[r2SCAN] wurtzite GaN co-doped with Ca (25% of cation sites) and Ta (12.5% of cation sites), zero stress, one Ga30Ca12Ta6N48 special quasirandom structure (SQS) (remark: not checked against measurements): unit-cell dimension a = 3.362 Å, c lattice parameter = 5.430 Å
[r2SCAN+rVV10] polar Pca2₁ phase of ZrO2 with 3.12 cat.% Sn, zero stress, one Zr31SnO64 special quasirandom structure (SQS) (remark: not checked against measurements): unit-cell dimension a = 5.273 Å, b = 5.059 Å, c lattice parameter = 5.083 Å
[LDA] anatase TiO2 with 1 In for Ti and 1 Ta for Ti in 8 formula units, lowest arrangement found, stress-free, space group P-42m, the ideal anatase cell's axes a ≤ b (remark: not checked against measurements; its symmetry isn't settled): length of lattice vector a = 3.778 Å, lattice constant b = 3.778 Å, unit cell parameter c = 9.800 Å, cell volume divided by the number of formula units = 34.97 Å3
[LDA] wurtzite AlN co-doped with Li (16.7% of cation sites) and P (16.7% of cation sites), zero stress, one Al32Li8P8N48 special quasirandom structure (SQS) (remark: not checked against measurements): unit-cell dimension a = 3.074 Å, c lattice parameter = 4.879 Å
[r2SCAN+rVV10] polar orthorhombic (Pca21) ZrO2 with Ti on 6.25% of the cation sites, (111) film at +1% biaxial strain, one quasi-random Zr30Ti2O64 cell (remark: not checked against measurements): unit-cell dimension a = 5.298 Å, b = 5.056 Å, c lattice parameter = 5.080 Å
[r2SCAN+rVV10] polar Pca2₁ Hf0.5Zr0.5O2 containing Y on 6.25% of cation sites together with compensating O-site vacancies on 1.56% of O sites, (001)-oriented film at +2% biaxial strain, single Hf15Zr15Y2O63 special quasirandom structure (remark: not checked against measurements): unit-cell dimension a = 5.368 Å, b = 5.156 Å, c lattice parameter = 5.032 Å
[RPBE] rock salt SnSb (remark: without dispersion, so weakly bound layers or chains may lie too far apart): length of lattice vector a = 6.247 Å [experiment: a = 6.142 Å (cubic B1)]
[r2SCAN] CsCl-type LiPd (Pm-3m, No. 221): length of lattice vector a = 2.959 Å [experiment: a = 2.977 Å (diffraction)]